First-principles data

GGA-PBE run on Li2ZrMoO6 (R3, No. 146), Co substitutional on Li (3-fold site), substituted fraction x = 1/8 finished: a = 5.207 angstrom, c = 14.10 angstrom, mean distance between the dopant and its 3 nearest neighbours = 2.068 angstrom, relative change in mean atomic volume = -0.093 %
GGA-PBE run on HfTiN2 (P4/mmm, No. 123) (remark: doubtful: it includes the strain energy of another functional's geometry) finished: enthalpy of formation = -1.83 eV per atom
PBE+D3(BJ) run on SnSe2, neutral missing Sn atom in a sheet, supercell of 36 atoms at an in-plane biaxial strain of +0.5% finished: valence band maximum below the vacuum level = 5.54 eV
GGA-PBEsol run on Sb4Se3Te3 (C2/m, No. 12) finished: closest atom–atom distance = 2.791 angstrom
LDA run on Hf2TiSiO8 (I-4m2, No. 119) (remark: doubtful: it includes the strain energy of another functional's geometry) finished: E_mix (ref. HfSiO4 and HfTiO4, both I41/amd) = 10.71 meV atom⁻¹
GGA-PBE run on Mn3Ir(0001) slab (P6_3/mmc, No. 194), d_slab = 8.0 Å (remark: doubtful: it includes the strain energy of another functional's geometry) finished: surface formation energy = 2.62 J/m^2
r2SCAN+rVV10 run on GeSb2Se4 (R3m), sheet, 2 layers (remark: doubtful) finished: E_vac − EF = 4.56 eV
r²SCAN run on InTe(101) slab (I4/mcm, No. 140), d_slab = 5.4 Å finished: E_vac − E_CBM = 4.02 eV
GGA-PBEsol run on Ba2LaSbO6 (C2/m, No. 12) finished: me* = 0.57 m₀
r²SCAN run on delta-WN(11-20) slab (P-6m2, No. 187), d_slab = 7.1 Å finished: calculated energy gap = 0.00 eV
GGA-PBE run on Al2PSb (Pm, No. 6) finished: enthalpy of formation = -0.34 eV per atom
GGA-PBE run on HfSiO4 (I41/amd) finished: atomic volume = 11.0 Å^3/atom; vs observed: volume = 10.73 Å³/atom (diffraction)
SevenNet-0+D3(BJ) (machine-learned potential) run on M'-YTaO4(010) slab, d_slab = 16.3 Å finished: surface formation energy = 0.95 J/m^2
GGA-PBE run on wurtzite InAs(11-20) slab (P6_3mc, No. 186), d_slab = 4.4 Å finished: surface formation energy = 0.34 J/m^2; vs observed: InAs (F-43m): surface energy = 0.43 J/m² (single crystal, (110) face, indentation)
GGA-PBE run on Si3GeO8 (Cmmm, No. 65), neutral missing O atom (site 2 of 3), calculated in a cell of 24 atoms finished: calculated maximum gap around the Fermi energy = 3.446 eV, calculated HOMO-LUMO gap = 3.446 eV
PBE+U run on PtCoO2(11-20) slab (R-3m, No. 166), d_slab = 8.4 Å finished: average DOS within approximately ±0.2 eV of the Fermi level = 0.345 states/eV per atom